crystal & space group & system & method & remark & result & measured \\
\hline
δ-hafnium nitride & - & - & PBEsol+SOC & - & calculated band gap 0.00 eV & band gap = 0 eV (a metal, no gap) \\
Mo$_{3}$NbCN$_{3}$ & P3m1 & - & DFT (LDA) & - & density of electronic states g(E) within roughly 0.4 eV on either side of the Fermi level 0.371 states/eV per atom & - \\
B$_{2}$NP & R3m & - & DFT-PBE & - & ΔE$_{f}$ -0.26 eV atom⁻¹ & - \\
Co$_{6}$Fe & R-3m & - & MEAM (force field) & without LO-TO splitting & highest phonon wavenumber at q = 0 (without LO–TO splitting) 351 cm-1 & - \\
Al$_{2}$GaP$_{2}$N(100) surface & Imm2 & slab thickness = 9.0 Å & PBE0@PBE & - & calculated band gap 2.34 eV & - \\
CuAl & P-6m2 & - & EAM (force field) & doubtful: it relaxed to a cell whose proportions differ from the given one's by over 8% & cell volume per atom 14.3 Å3/atom & CuAl (C2/m): volume = 14.03 Å³/atom (diffraction) \\
cubic perovskite calcium titanate & - & - & DFT-PBEsol & - & arithmetic mean of the Voigt and Reuss shear moduli 110.9 GPa; Young's modulus E in the Hill approximation 278.6 GPa; elastic stiffness coefficient c$_{11}$ 367.2 GPa; elastic stiffness coefficient c$_{12}$ 101.7 GPa; elastic stiffness coefficient c$_{44}$ 98.33 GPa; ν$_{VRH}$ 0.256 & CaTiO3 (Pnma): shear modulus = 105.5 GPa (polycrystal, pulse-echo ultrasonics); CaTiO3 (perovskite, Pnma): Poisson's ratio = 0.25 \\
In$_{6}$PAs$_{5}$ & P3m1 & neutral missing arsenic atom (site 4 of 5), supercell size: 36 atoms & DFT (r2SCAN) & - & avg. 1NN radial relaxation around the defect (+ outward, − inward) -0.318 angstrom; largest displacement magnitude among host-lattice atoms 0.367 angstrom & - \\
HfTiZr2O8 & I-42m & neutral Zr vacancy, 24-atom cell, from the pure elements & DFT (r2SCAN) & - & defect formation enthalpy ΔH$_{f}$ 17.58 eV & - \\
La$_{4}$N$_{2}$S$_{3}$(100) surface & Pnnm & slab thickness = 13.6 Å & DFT (LDA) & doubtful: the cells may differ in a second way, such as a distortion that only some of them made, so their differences needn't come from the stated change & calculated band gap 0.47 eV & - \\
In$_{6}$GaP$_{7}$ & R3m & substitutional germanium on the indium site (site 2 of 6), 16.7% Ge doping & DFT-PBEsol & - & lattice parameter a 4.119 angstrom; lattice parameter c 68.92 angstrom; average distance from the dopant site to its 4 nearest neighbors 2.416 angstrom; change in cell volume per atom -2.131 % & - \\
Ru2FeSn & Fm-3m & neutral Fe-on-Ru antisite, 32-atom cell, from the pure elements & MACE-MPA-0 (machine-learned potential) & - & defect formation enthalpy ΔH$_{f}$ 0.22 eV & - \\
MoWTaN$_{3}$ & P3m1 & substitutional carbon on the nitrogen site (next to 3 Mo and 3 W), 1 of 12 replaced & DFT-PBEsol & - & lattice parameter a 2.884 angstrom; lattice parameter c 8.538 angstrom; average distance from the dopant site to its 6 nearest neighbors 2.168 angstrom; change in cell volume per atom 0.127 % & - \\
GaInSe$_{2}$ & P-3m1 & - & PET-OMat-S+D3(BJ) (machine-learned potential) & - & lowest zone-centre optic mode frequency (negative when imaginary) 17.81 cm-1 & - \\
Ga$_{3}$Se$_{2}$S & Cm & neutral missing selenium atom (site 3 of 4), supercell size: 36 atoms & PBE+D3(BJ) & - & avg. 1NN radial relaxation around the defect (+ outward, − inward) -0.292 angstrom; largest displacement magnitude among host-lattice atoms 0.365 angstrom & - \\
NiMoWTi & F-43m & - & DFT-PBE & - & lowest zone-centre optic mode frequency (negative when imaginary) 139.9 cm-1 & - \\